Simulation summary

| Crystal | Space group | System | Functional | Remark | Calculated band gap [eV] | expt. |
|---|---|---|---|---|---|---|
| NaCl-type potassium bromide | - | +3% uniaxial deformation along [111] | GW (G₀W₀@r2SCAN) | - | 7.30 | unstrained KBr (Fm-3m): band gap 7.4 eV |
| tetragonal ZnLuAlSe4 | #82 | under 1 GPa pressure | hybrid DFT (HSE06) | - | 2.85 | - |
| tetragonal CrAl4 | #87 | - | DFT (LDA) | - | 0.00 | - |
| rhombohedral YAlCO | #166 | -0.8% uniaxial deformation along [11-20] | hybrid DFT (HSE06) | - | 1.22 | - |
| hexagonal Ga4TeSe3 | #186 | +1.5% uniaxial deformation along [1-100] | HSE06@PBE | - | 0.93 | - |
| monoclinic C7H4Cl2O | #4 | -1.5% (001) biaxial strain | HSE06+D3 | - | 3.79 | - |
| CoSb3Se3S5 | Cm | - | hybrid DFT (HSE06) | - | 0.00 | - |
| Pb3Ge7 | I-4m2 | - | r2SCAN+rVV10 | - | 0.00 | - |
| Pb3Cd2Sn3S8 | Cm | - | hybrid DFT (HSE06) | - | 0.58 | - |
| orthorhombic copper zinc silicon selenide | #31 | - | hybrid DFT (HSE06) | - | 1.72 | band gap 2.2 eV (wurtz-stannite, indirect, E parallel to c, extrapolated to 0 K) |
| Cd3Zn2Te5 | I-4m2 | - | DFT (PBEsol) | - | 0.78 | Zn0.40Cd0.60Te (alloy, F-43m): band gap 1.84 eV (film, 4.5 K, exciton photoluminescence plus binding energy) |
| triclinic C4H5N3O2 | #1 | - | DFT (LDA) | - | 2.27 | - |
| rhombohedral arsenic trichloride | #148 | - | evGW0@r2SCAN | - | 7.08 | - |
| open-framework silicon (Si24) | #63 | +1.6% uniaxial deformation along [001] | hybrid DFT (HSE06) | - | 1.07 | unstrained Si (Si24, Cmcm): band gap 1.35 eV (quasi-direct) |
| tetragonal Pt3HgIn2 | #123 | - | WC | - | 0.00 | - |
| C12H4F4At2O2 | P-1 | - | optPBE-vdW | - | 0.72 | - |
| orthorhombic Ta2MoWPt2Al10 | #42 | under 5 GPa pressure | PBEsol+DMFT | - | 0.00 | - |
| orthorhombic Mo2VReTe8 | #44 | ε_biax = +2% in the (010) plane, all other strains zero | rev-vdW-DF2 | - | 0.28 | - |
| orthorhombic MnFe2B4 | #71 | - | hybrid DFT (HSE06) | - | 0.00 | - |
| tetragonal VNbO5 | #129 | +0.75% uniaxial deformation along [100] | MN12-SX | - | 3.08 | - |
| tetragonal FeC4N6 | #136 | - | hybrid DFT (HSE06) | - | 3.43 | - |
| tetragonal TaPd | #129 | +3% (001) biaxial strain | hybrid DFT (HSE06) | - | 0.00 | - |
| rhombohedral AlBAs2 | #160 | - | DFT (r2SCAN) | - | 0.86 | - |
| hexagonal CrMoRu6 | #187 | +1% uniaxial deformation along [11-20] | hybrid DFT (HSE06) | doubtful: the cell isn't fully relaxed | 0.00 | - |